C18H14CuN8 (P-1): calculated and measured properties

Volume. Calculations give 10.6 Å³/atom with r²SCAN+rVV10. Experiment gives 11.55 Å³/atom (293 K, diffraction).